DFT results

Compound & Symmetry & System & observed & Theory & V/N [A^3/atom] \\
\hline
YInSc3N5 & I4mm, tetragonal & - & - & PET-OMAD-S (machine-learned potential) & 12.1 \\
tetrataenite (FeNi) & - & +1% strain applied along the [100] axis & unstrained FeNi (P4/mmm): volume 11.49 Å³/atom (diffraction) & GGA-PBE & 11.4 \\